First-principles data

* PtCu6Pb (P-6m2): r²SCAN V/N 14 Å³/atom
* PtZn (Pmmn): WC average DOS within approximately ±0.2 eV of the Fermi level 0.323 states/eV per atom, average Fermi velocity 7.986 10⁵ m/s
* Hf2FeCu3Al2 (P3m1): GGA-PBEsol average DOS within approximately ±0.2 eV of the Fermi level 0.728 states/eV per atom
* Pb2HgS2Cl2 (C2/m), +2% biaxial strain in the (001) plane: HSE distance from chlorine to the furthest atom in its first coordination sphere 3.851 angstrom, strain component in the direction normal to (001) 0.681 %
* ordered TiSe1.5Te0.5 (P-6m2), +2.4% uniaxial strain along [0001], other dimensions held: rSCAN calculated band-gap energy 0.0 eV
* Nb2Se3 (P21/m): HSE V/N 20 Å³/atom; vs measured: volume = 20.02 Å³/atom (diffraction)
* C6F15P (R-3), at 1.5 GPa: rVV10 V/N 11 Å³/atom; vs measured: C6F15P (R-3) at ambient pressure: volume = 12.85 Å³/atom (100 K, diffraction)
* ordered In0.5Al0.5N (C2/m): DFT-LDA calculated band-gap energy 1.4 eV; vs measured: In0.5Al0.5N (alloy, wurtzite, P63mc): optical gap = 2.56 eV (film, sputtered on sapphire, degenerate n-type 10^20-10^21 cm-3, Burstein-Moss shifted)
* K5H4F (R-3m): r²SCAN ΔEf -0.8 eV per atom
* TiFe5B2 (Immm): r²SCAN (remark: doubtful) average DOS within approximately ±0.2 eV of the Fermi level 0.371 states/eV per atom, spin polarisation near the Fermi level 6.77 %, largest local spin magnetic moment μ_spin 2.428 μB
* Li3NbS2Se2 (Cmm2): PET-OMat-S (machine-learned potential) (remark: without LO-TO splitting) top zone-centre optical mode 462 cm-1
* B5PAs3Sb (R3m), +0.5% biaxial strain in the (0001) plane: HSE calculated smallest direct gap 2.206 eV
* B3AlN3Sb (Pm): r²SCAN V/N 12 Å³/atom
* La2PtO4 (I4/mmm): r²SCAN calculated band-gap energy 0.0 eV
* layered lithium chromite (R-3m): HSE03 (remark: not the ground state) largest local spin magnetic moment μ_spin 2.869 μB; vs measured: ordered moment = 2.68 μB (for Cr, neutron diffraction)
* Sc3CuSiS7 (P63), +1.12% shear strain between [1-100] and [11-20]: r²SCAN E(ε) − E(0) 0.309 meV/atom, τ_shear 0.444 GPa
* Nb3Al2Mo4 (P-3m1), -3% uniaxial strain along [1-100]: r²SCAN average transverse strain 1.073 %
* Ag2ReF6 (P-3m1): PBEsol+SOC magnetization M 0.3 μB per atom
* MgHg4STe4 (I-4m2): GGA-PBEsol bulk modulus 43 GPa
* bismuth(III) telluride (P-3m1), -1% biaxial strain in the (0001) plane: PBE0 calculated smallest direct gap 1.736 eV; vs measured: unstrained Bi2Te3 (R-3m): smallest direct gap = 0.18 eV
* CuScTe2 (P-4m2): rev-vdW-DF2 directionally averaged hole effective mass (harmonic mean) 0.555 m₀, Hill shear modulus 12.18 GPa, modulus of elasticity (Hill average) 30.23 GPa, Poisson's ratio (Voigt–Reuss–Hill average) 0.241
* CsRbWO4 (I-4): r²SCAN+rVV10 effective mass of electrons 0.65 m₀
* La2Ni4PdSi3 (P-4m2): SevenNet-l3i5 (machine-learned potential) bulk modulus 120 GPa
* ordered Ti2Ru3BiSb0.5As0.5 (Cm), -1% biaxial strain in the (001) plane: PET-MAD-S 1.6 (machine-learned potential) V/N 17 Å³/atom
* Zr5N4 (R-3m): GGA-PBEsol V/N 13 Å³/atom
* C18H10Cl2 (P-1), at 4 GPa: TASK directionally averaged hole effective mass (harmonic mean) 2.046 m₀
* Hf4CN2 (P1): HSE calculated band-gap energy 0.0 eV
* Cd2Hg3ZnS6 (Cm): r²SCAN directionally averaged hole effective mass (harmonic mean) 0.252 m₀
* Ce2PdPt5Al4 (Cmmm), on the lattice of Ca2PdPt5Al4: HSE (remark: doubtful) average DOS within approximately ±0.4 eV of the Fermi level 0.365 states/eV per atom
* cubic perovskite rubidium calcium hydride: evGW@r²SCAN calculated band-gap energy 7.3 eV
* CaMnO2 (Pmmn), at 2 GPa: CHGNet 0.3.0 (machine-learned potential) V/N 12 Å³/atom
* Na2BeGeP2 (P3m1): SCAN effective mass of electrons 0.40 m₀